formula  symmetry  system  method  result  lab value
BiLaBaH8  C2  -  DFT-PBEsol  density 5.452 g/cm³; mean distance to the nearest neighbour 2.278 Å; lattice constant a 6.851 Å; lattice constant b 10.70 Å; lattice constant c 4.188 Å; β of the conventional cell 101.9 °  -
CoNi2Si6  P-3m1  -  DFT-PBE  density 4.854 g/cm³; mean distance to the nearest neighbour 2.314 Å; lattice constant a 3.820 Å; lattice constant c 9.333 Å; mean distance from the Co site to its 8 nearest neighbours 2.314 Å  -
CoMoSi  F-43m  -  DFT-PBEsol  density 7.338 g/cm³; mean distance to the nearest neighbour 2.378 Å; lattice constant a 5.492 Å; mean distance from the Mo site to its 4 nearest neighbours 2.378 Å  -
CrSnPb2S6  Amm2  -  DFT-PBEsol  density 5.085 g/cm³; mean distance to the nearest neighbour 2.349 Å; lattice constant a 8.048 Å; lattice constant b 7.248 Å; lattice constant c 8.704 Å; mean distance from the Cr site to its 4 nearest neighbours 2.084 Å  -
CuCo  P3m1  -  DFT-PBEsol  density 9.369 g/cm³; mean distance to the nearest neighbour 2.429 Å; lattice constant a 2.474 Å; lattice constant c 8.188 Å; mean distance from the Cu site to its 12 nearest neighbours 2.505 Å  -
ordered HgS0.5Se0.5  Cm  -  DFT-PBEsol  density 7.804 g/cm³; mean distance to the nearest neighbour 2.578 Å; lattice constant a 15.72 Å; lattice constant b 4.255 Å; lattice constant c 10.14 Å; β of the conventional cell 105.4 °  -
HgRbF3  Pm-3m  +3% biaxial strain in the (001) plane  DFT-PBE  density 5.539 g/cm³; mean distance to the nearest neighbour 2.517 Å; shortest distance from F to its first shell of neighbours 2.266 Å; longest distance from F to its first shell of neighbours 2.382 Å; strain normal to the (001) plane -2.046 %  -
RuWAs2Cl2  P-6m2  -  PBE+D3(BJ)  density 7.817 g/cm³; mean distance to the nearest neighbour 2.522 Å; lattice constant a 3.040 Å; lattice constant c 13.42 Å; mean distance from the Ru site to its 6 nearest neighbours 2.506 Å  -
zinc thiogallate  Fd-3m  -  PBE+D3(BJ)  density 4.273 g/cm³; mean distance to the nearest neighbour 2.366 Å; lattice constant a 10.12 Å; shortest distance from Ga to another atom 2.450 Å  ZnGa2S4 (phase not stated): density 3.8 g/cm³ (defect chalcopyrite structure uncertain)
NiBe3  Pm-3m  -  DFT-PBEsol  density 4.279 g/cm³; mean distance to the nearest neighbour 2.274 Å; lattice constant a 3.216 Å; mean distance from the Be site to its 12 nearest neighbours 2.274 Å  -
ZrV2HfSi4  Pmm2  at 4 GPa  DFT (r2SCAN)  density 6.597 g/cm³; mean distance to the nearest neighbour 2.515 Å; mean distance from the V site to its 12 nearest neighbours 2.814 Å  -
BePb2S2Se  P3m1  -  DFT-PBEsol  density 6.860 g/cm³; mean distance to the nearest neighbour 2.591 Å; lattice constant a 3.831 Å; lattice constant c 10.79 Å; mean distance from the Be site to its 6 nearest neighbours 2.639 Å  -
vacancy-ordered double perovskite Rb2TeCl6  Fm-3m  -  DFT-PBE  density 2.931 g/cm³; mean distance to the nearest neighbour 2.817 Å; lattice constant a 10.50 Å; mean distance from the Te site to its 6 nearest neighbours 2.560 Å  density 3.16 g/cm³, a = 10.257 Å (K2PtCl6 type, 298 K, X-ray powder diffraction)
In2ScLaO6  R32  -  DFT-PBEsol  density 6.391 g/cm³; mean distance to the nearest neighbour 2.089 Å; lattice constant a 5.717 Å; lattice constant c 14.03 Å; mean distance from the Sc site to its 3 nearest neighbours 2.011 Å  -
PbHfSi2N4O2  P1  -  DFT-PBE  density 5.935 g/cm³; mean distance to the nearest neighbour 1.793 Å; lattice constant a 5.431 Å; lattice constant b 5.598 Å; lattice constant c 5.647 Å; mean distance from the Pb site to its 4 nearest neighbours 2.158 Å  -
Co2IrRu  P4/mmm  -  DFT-PBEsol  density 14.29 g/cm³; mean distance to the nearest neighbour 2.553 Å; lattice constant a 3.668 Å; lattice constant c 3.552 Å; mean distance from the Ru site to its 12 nearest neighbours 2.567 Å  -
AgRbO  I4/mmm  -  DFT (r2SCAN)  density 4.748 g/cm³; mean distance to the nearest neighbour 2.310 Å; lattice constant a 10.05 Å; lattice constant c 5.801 Å; mean distance from the Rb site to its 4 nearest neighbours 2.869 Å  a = 10.025, c = 5.67 Å (diffraction)
VTi3Si8  Pmm2  -  DFT-PBEsol  density 4.269 g/cm³; mean distance to the nearest neighbour 2.477 Å; lattice constant a 3.483 Å; lattice constant b 3.554 Å; lattice constant c 13.17 Å; mean distance from the V site to its 10 nearest neighbours 2.592 Å  -
Ni2Co3Ru5  Cmmm  -  DFT-PBE  density 10.78 g/cm³; mean distance to the nearest neighbour 2.581 Å; lattice constant a 3.676 Å; lattice constant b 18.40 Å; lattice constant c 3.643 Å; mean distance from the Ru site to its 12 nearest neighbours 2.592 Å  -
GaIn2B2P5  R3m  -  DFT (r2SCAN)  density 4.207 g/cm³; mean distance to the nearest neighbour 2.175 Å; lattice constant a 3.720 Å; lattice constant c 47.01 Å; mean distance from the B site to its 4 nearest neighbours 2.162 Å  -
TiTa2C2Si  P-3m1  -  DFT-PBEsol  density 10.25 g/cm³; mean distance to the nearest neighbour 2.248 Å; lattice constant a 3.072 Å; lattice constant c 9.157 Å; mean distance from the Ti site to its 6 nearest neighbours 2.176 Å  -
VNi2AlO6  R3  -  DFT-PBE  density 5.106 g/cm³; mean distance to the nearest neighbour 1.864 Å; lattice constant a 4.936 Å; lattice constant c 13.47 Å; mean distance from the Ni site to its 6 nearest neighbours 2.036 Å  -
1T-VTe2  P-3m1  -  PBE+D3(BJ)  density 7.234 g/cm³; mean distance to the nearest neighbour 2.675 Å; lattice constant a 3.574 Å; lattice constant c 6.351 Å; mean distance from the Te site to its 3 nearest neighbours 2.675 Å  a = 3.689, c = 6.405 Å (CdI2 type)
InCuSTe  I2_12_12_1  -  DFT-PBEsol  density 5.624 g/cm³; mean distance to the nearest neighbour 2.425 Å; lattice constant a 5.811 Å; lattice constant b 5.860 Å; lattice constant c 11.72 Å; mean distance from the Cu site to its 4 nearest neighbours 2.431 Å  -
InZn3  Pmm2  -  DFT-PBE  density 6.797 g/cm³; mean distance to the nearest neighbour 2.765 Å; lattice constant a 3.040 Å; lattice constant b 4.248 Å; lattice constant c 5.883 Å; mean distance from the In site to its 12 nearest neighbours 3.105 Å  -
luzonite-type In0.75Ga0.25As  P-43m  -  DFT-PBEsol  density 5.530 g/cm³; mean distance to the nearest neighbour 2.539 Å; lattice constant a 5.985 Å; mean distance from the As site to its 4 nearest neighbours 2.593 Å  -
ordered Al0.25Ga0.75Bi  P-43m  -  DFT-PBE  density 6.642 g/cm³; mean distance to the nearest neighbour 2.791 Å; lattice constant a 6.448 Å; mean distance from the Bi site to its 4 nearest neighbours 2.792 Å  -
TaWN2  P-6m2  -  DFT-PBE  density 15.31 g/cm³; mean distance to the nearest neighbour 2.214 Å; lattice constant a 2.913 Å; lattice constant c 5.797 Å; mean distance from the W site to its 6 nearest neighbours 2.209 Å  -
stannous fluoride  P4_12_12  started as P212121  DFT-PBE  density 4.470 g/cm³; mean distance to the nearest neighbour 2.136 Å; lattice constant a 5.246 Å; lattice constant c 8.460 Å; shortest distance from Sn to another atom 2.136 Å  SnF2 (monoclinic, C2/c): density 4.78 g/cm³ (292 K)
sodium niobate  Pm  -  DFT-PBEsol  density 4.404 g/cm³; mean distance to the nearest neighbour 2.013 Å; lattice constant a 3.947 Å; lattice constant b 3.911 Å; lattice constant c 4.003 Å; β of the conventional cell 90.46 °  NaNbO3 (orthorhombic, Pbcm): density 4.55 g/cm³
NiAs-type platinum monobismuthide  -  -  DFT-PBEsol  density 14.84 g/cm³; mean distance to the nearest neighbour 2.804 Å; lattice constant a 4.366 Å; lattice constant c 5.480 Å; mean distance from the Bi site to its 6 nearest neighbours 2.869 Å  a = 4.315, c = 5.49 Å (NiAs type, powder, 298 K, X-ray diffraction)
Zn4SnSiO8  I-4  -  DFT-PBEsol  density 5.141 g/cm³; mean distance to the nearest neighbour 1.839 Å; lattice constant a 7.163 Å; lattice constant c 6.752 Å; mean distance from the Sn site to its 4 nearest neighbours 1.946 Å  -